Formula & Space group & Case & Functional & Volume [Å³/atom] & experiment \\
\hline
cubic Fe$_{2}$CoGa & Fm$\bar{3}$m & - & GGA-PBEsol & 11 & volume = 11.99 Å³/atom (diffraction) \\
orthorhombic LiTi$_{2}$N$_{3}$ & Cmcm & - & PET-OMAD-S (machine-learned potential) & 11 & - \\
tetragonal MnFe$_{6}$Co & P4/mmm & 100% unlike-species pairs, P4/mmm ordering & MEAM (force field) & 12 & - \\
NaYF4 & R-3m & - & PET-MAD-S 1.6 (machine-learned potential) & 14 & - \\